According to GAM, substitutional Ge on the Al site (site 2 of 3) in Al3 As4 In4 P3 (space group Cm, No. 8) (1 in 9) (remark: doubtful: it includes the strain energy of another functional's geometry) has a substitution energy of 0.4 eV.
According to r2SCAN+D4, substitutional Ga on the Hg site (site 2 of 2) in Hg2 S4 Si1 (space group I-4, No. 82) (1 in 10) has a substitution energy of -0.1 eV.
According to r2SCAN, the (11-20) surface of Mg4IrPtSi2 (space group P-6m2) (4.2 Å film) has a computed band gap of 0.0 eV.
At the PBEsol level, substitutional Ga on the Sn site (site 2 of 3) in Ge4 Se2 Sn3 Te5 (space group Cm, No. 8) (1 in 9) shows a substitution energy of 0.2 eV.
According to PBEsol, substitutional Ga on the Sn site in A15 niobium-three-tin (space group Pm-3n, No. 223) (1 in 8) has a density of states within about 0.4 eV of the Fermi level of 1.167 states/eV per atom.
At the PBEsol level, substitutional Si on the O site in O6 Ru2 Sr1 (space group P-31m, No. 162) (5.56% Si) (remark: doubtful: the moment doesn't fit the electron count, so bands are partly filled on this k-mesh) shows a net spin moment of the cell of 3.852 μB and a largest spin moment on one atom of 0.555 μB.
According to HISS+SOC, Ba1 Ni1 P4 Pd1 (space group I-4m2, No. 119) (remark: doubtful) has a density of states within about 0.4 eV of the Fermi level of 0.233 states/eV per atom.
At the PBEsol level, the (010) Al2 Ir2 Ni1 Zn1 Zr3 surface (space group Amm2, No. 38) (12.2 Å film) shows a density of states within about 0.2 eV of the Fermi level of 0.691 states/eV per atom.
According to LDA+U, Cr substituting for Si in β-Y2Si2O7 (space group C2/m) (25% Cr) has a net spin moment of the cell of 2 μB and a largest spin moment on one atom of 1.879 μB.
According to r2SCAN, the (110) manganese mononitride surface (space group I4/m, No. 87) (5.3 Å film) has a density of states within about 0.2 eV of the Fermi level of 0.811 states/eV per atom.
According to r2SCAN+rVV10, substitutional Au on the Zn site (site 2 of 6) in Mg1 Se5 Te2 Zn6 (space group R3m, No. 160) (1 in 18) (remark: doubtful: it includes the strain energy of another functional's geometry) has a substitution energy of 1.6 eV.
At the rev-vdW-DF2 level, the (001) Ge6 Mg1 Rh4 surface (space group I-42m, No. 121) (9.0 Å film) shows a work function of 5.0 eV.
At the HISS level, the (010) surface of Ta2Co3Cu3 (space group Cm) (3.6 Å film) shows a computed band gap of 0.0 eV.
According to LDA, neutral H at an interstitial site in F6 In1 Pt1 (space group P-1, No. 2) (32-atom cell, from the pure elements) (remark: doubtful: it includes the strain energy of another functional's geometry) has a formation energy of -1.3 eV.
At the r2SCAN level, the (11-20) Ba1 Mg1 Pd1 Sr1 surface (space group R3m, No. 160) (6.9 Å film) shows a work function of 2.7 eV.
According to PET-MAD-S 1.6 (machine-learned potential), a neutral Ge vacancy (6-fold site) in Nb10Ge7 (space group P-31m) (34-atom cell, Ge-rich) has a formation energy of 1.5 eV.
According to HSE06, Co substituting for Rh in TiRhAl5 (space group P4/mmm) (1 in 4) has a density of states within about 0.4 eV of the Fermi level of 0.285 states/eV per atom.
At the PET-MAD-S 1.6 (machine-learned potential) level, Hf2GaN (space group R3m) shows a lowest optical phonon at the zone centre (negative if imaginary) of 99.34 cm⁻¹.
According to HSE06, Bi1 P2 Sb1 Sn2 Zn2 (space group P1, No. 1) has a mean electron effective mass of 0.05 m_e.
At the PBEsol level, substitutional Cr on the Fe site in tetrataenite (NiFe) (1 in 16) (remark: doubtful) shows a density of states within about 0.4 eV of the Fermi level of 0.828 states/eV per atom, a spin polarisation near the Fermi level of -26.26 %, a net spin moment of the cell of 44.84 μB and a largest spin moment on one atom of 2.600 μB.
At the HLE17 level, the (11-20) surface of CsRbPtC2 (space group P3m1) (8.2 Å film) shows an electron affinity of 1.9 eV.
According to HSE06, substitutional W on the Al site in delafossite silver aluminium oxide (space group R-3m, No. 166) (1 in 7) has a computed widest gap near the Fermi level of 1.607 eV and a computed gap between filled and empty levels of 0.000 eV. Experimentally, undoped AgAlO2 (3-layer polytype, R-3m) has a band gap of 3.2 eV (powder, diffuse reflectance).
According to PET-OMAD-S (machine-learned potential), Al1 N1 Zr6 (space group R-3, No. 148) has a formation energy of -0.6 eV/atom.
At the PBEsol level, substitutional Al on the Zn site in As1 Ba2 N1 Zn1 (space group P2_1/m, No. 11) (1 in 8) shows a substitution energy of -0.4 eV.
According to rVV10, the (110) Br2 Ca3 O4 Si1 surface (space group P-1, No. 2) (8.8 Å film) has an ionization energy of 5.9 eV.
According to MS0, the (10-10) ordered Ba0.5Sr0.5 surface (space group P-3m1, No. 164) (3.7 Å film) (remark: doubtful) has a density of states within about 0.2 eV of the Fermi level of 2.100 states/eV per atom.
At the r2SCAN+SOC level, ordered Hf0.5Zr0.5Ag (space group Cmm2, No. 35) shows a computed band gap of 0.0 eV.
At the r2SCAN level, the (100) surface of Zr2Al3 (space group Fdd2) (11.9 Å film) shows a density of states within about 0.2 eV of the Fermi level of 0.601 states/eV per atom.
At the PBEsol level, the (101) surface of Mn2FeB2 (space group P4/mbm) (9.0 Å film) shows a net magnetic moment of 1.0 μB/atom.
At the HSEsol level, the (110) gallium orthoniobate surface (space group I4_1md, No. 109) (4.6 Å film) shows a computed smallest direct gap of 5.011 eV.
At the PBEsol level, substitutional Mn on the Ru site (site 3 of 3) in Al7 Rh1 Ru6 (space group P4/mmm, No. 123) (8.33% Mn) shows a lattice constant a of 2.974 Å, a lattice constant c of 20.84 Å, a mean distance from the doped site to its 8 nearest neighbours of 2.598 Å and a change in volume per atom of 0.011 %.
At the GAM level, Co substituting for Ir in V6IrNi (space group Pm-3) (1 in 4) shows a substitution energy of 1.3 eV.